InTe (C2/m), (110) surface, 16.6 Å film by DFT (PBEsol) (remark: doubtful: the gap is so narrow that the bands may be crossed or inverted) → computed minimum direct energy gap 0.494 eV [experiment: bulk InTe (tetragonal TlSe-type, I4/mcm): band gap = 0.4 eV (77 K, scanning tunnelling spectroscopy)]
Pa3Sb4 (I-43d) by DFT (PBEsol) → average DOS within approximately ±0.4 eV of the Fermi level 2.181 states/eV per atom
PtAl, (001)-oriented film, ≈10 Å thick, Al → Ga substitution at the outermost Al sites by DFT (PBE) → electron work function 4.57 eV
LaNbO4 (lanthanum niobate) (I41/a), (001) surface, 14.7 Å thick film by r2SCAN meta-GGA → CBM depth below vacuum 2.88 eV
InScZnO4 (R3m), neutral Va(Zn) defect, 28-atom supercell by r2SCAN meta-GGA → maximum site-projected spin moment 0.522 μB
orthorhombic magnesium silicon nitride, (100) surface, 13.3 Å thick film by HSE06@PBE → ionization energy 5.71 eV
BiSb (bismuth antimonide) (R3m), (11-20) surface, 6.7 Å thick film by DFT (PBE) → ionization energy 4.50 eV
NaFeO2 (sodium ferrite) (P41212), Ni(Fe) defect, 1 out of 8 by r2SCAN meta-GGA → total spin magnetic moment of the cell 2 μB, maximum site-projected spin moment 3.808 μB